{"formula": "FeMoCl4", "sg": "I4/m", "xc": "r2SCAN+U+rVV10", "density [g/cm³]": 3.18, "energy above competing phases [meV/atom]": 155}
{"formula": "CaMgSc4O8", "sg": "F-43m", "xc": "DFT-PBE", "net magnetic moment [μB/atom]": 0.00}
{"formula": "Rb2NaCoCl6", "sg": "Immm", "xc": "r2SCAN+U", "computed least direct gap [eV]": 1.07}
{"formula": "cotunnite-type magnesium hydride", "xc": "DFT-PBE", "density [g/cm³]": 1.75, "energy above competing phases [meV/atom]": 82, "cohesive energy [eV/atom]": 2.11, "expt.": "MgH2 (P42/mnm): density = 1.45 g/cm³, cohesive energy = 658.3 kJ/mol (298 K)"}
{"formula": "MnO", "sg": "Pmn21", "xc": "DFT-r2SCAN", "density [g/cm³]": 4.39, "energy above competing phases [meV/atom]": 53, "cohesive energy [eV/atom]": 4.88, "expt.": "MnO (cubic, Fm-3m): density = 5.37 g/cm³ (298 K), cohesive energy = 4.76 eV per atom (atomization enthalpy at 298 K, thermochemical cycle)"}
{"formula": "AgBS2", "sg": "I-42d", "xc": "DFT-PBEsol", "mean linear thermal expansion at 300 K in the full quasi-harmonic approximation by PBEsol [10⁻⁶/K]": 7.3, "share of the other modes' expansion at 300 K that stiffening modes cancel, by PBEsol [%]": 5}
{"formula": "rock-salt lithium fluoride", "xc": "PBE0", "volume [Å³/atom]": 8.1, "expt.": "volume = 8.17 Å³/atom (diffraction)"}
{"formula": "LiNiAlGe", "sg": "F-43m", "xc": "DFT-r2SCAN", "density [g/cm³]": 5.47, "energy above competing phases [meV/atom]": 174, "cohesive energy [eV/atom]": 3.74, "states at Fermi level [per eV per atom]": 0.21}